When CrGaB<sub>2</sub>O<sub>6</sub> (space group R-3, No. 148) is calculated with HSE06, the calculated band gap E<sub>g</sub> is 5.11 eV. When full-Heusler ZrCo<sub>2</sub>Ga (space group Fm-3m, No. 225) (biaxially strained by +2% in the (001) plane) is calculated with PBEsol, the μ<sub>orb</sub> of the most magnetic element is 0.024 μ_B, the energy relative to the unstrained structure is 8.237 meV per atom and the direction-averaged in-plane stress σ<sub>ip</sub> (positive for tension) is 4.815 GPa. We ran PET-OMat-S (machine-learned potential) on Mo<sub>3</sub>Nb (space group Cmcm, No. 63) and found that its formation energy is -0.07 eV per atom. When Ga<sub>3</sub>AlSe<sub>3</sub>S (space group P3m1, No. 156) (biaxially strained by -1.5% in the (0001) plane) is calculated with HSE06+D3, the volume per atom is 23.8 Å³/atom. When In2VF6 (space group C2/m) (spins alternating (001) planes) is calculated with PBEsol, the largest on-site spin moment is 1.048 μ_B and the energy difference E − E<sub>FM</sub> (reference initialized as FM) is 0.37 meV per V atom. We ran HSE06 on VPd<sub>2</sub> (space group Immm, No. 71) and found that its volume per atom is 14.0 Å³/atom. Experimentally, it has a volume of 14.18 Å³/atom (diffraction). We ran r2SCAN on a two-dimensional structure of MgGe<sub>12</sub> and found that its nearest-neighbor distance averaged over all atoms is 2.402 Å, its z<sub>max</sub> − z<sub>min</sub> of the atomic positions is 4.323 Å, its lattice parameter a is 7.036 Å and its average distance from the Ge site to its 3 nearest neighbors is 2.345 Å. We ran OFR2 on Au<sub>2</sub>CuSn (space group P4/mmm, No. 123) and found that its volume per atom is 17.1 Å³/atom.